{"compound": "CuP2", "space_group": "P2_1/c, #14", "observed": "CuP2 (monoclinic, P21/c): electronic permittivity 10.5 (film, 300 K, spectroscopic ellipsometry)", "method": "r²SCAN with independent particles and HSE06's gap", "spread of the onset of absorption between polarisations [eV]": 0.11, "electronic permittivity by independent particles": 13.15, "limiting solar efficiency of a film 500 nm thick [%]": 20.6, "absorption coefficient at 589 nm [per μm]": 6.18}